Simulation summary

1. Tl₂Cu₂SnS₄ (space group Ibam, no. 72): RPBE formation energy -0.30 eV/atom
2. δ-VN: vdW-DF2 formation energy -0.92 eV/atom; vs experiment: formation enthalpy -52 kcal/mol, or -1.13 eV/atom (298 K)
3. Ba2ZnWO6 (space group Fm-3m): vdW-DF3-opt2 formation energy -2.69 eV/atom
4. K2CuGa3Se6 (space group C2/c): AM05 formation energy -0.79 eV/atom
5. Cd₃As₂ (space group I4₁/acd, no. 142): vdW-DF-cx formation energy -0.03 eV/atom; vs experiment: formation enthalpy -41.8 kJ/mol, or -0.0866 eV/atom (298.15 K)
6. CrB-type NbB: vdW-DF2 formation energy -0.61 eV/atom
7. CdP4 (space group P21/c): OFR2 formation energy -0.11 eV/atom
8. hexagonal La₂O₃: optB86b-vdW formation energy -3.60 eV/atom; vs experiment: formation enthalpy -428.6 kcal/mol (hexagonal, 298 K)
9. Co3Sn2S2 (space group R-3m): r2SCAN0 formation energy -0.30 eV/atom
10. L12-ordered CrPt₃: PBE formation energy -0.25 eV/atom
11. Na2SiO3 (space group Cmc21): HSEsol formation energy -2.49 eV/atom; vs experiment: formation enthalpy -1528 kJ/mol (298.16 K, crystalline)
12. Lu₅Si₃ (space group P6₃/mcm, no. 193): r2SCAN formation energy -0.75 eV/atom
13. C15 HfCo₂: r2SCAN, corrected for spin-orbit coupling formation energy -0.28 eV/atom; vs experiment: formation enthalpy -118.2 kJ/mol (298 K, direct synthesis calorimetry)
14. Fe3C-type Pd₃Si: LDA formation energy -0.65 eV/atom; vs experiment: formation enthalpy -253 kJ/mol (298 K)
15. K₂ReH₉ (space group P6̄2m, no. 189): r2SCAN formation energy -0.33 eV/atom
16. carlinite (Tl₂S): PBE+D3 formation energy -0.35 eV/atom; vs experiment: Tl2S (anti-CdI2 type): formation enthalpy -97 kJ/mol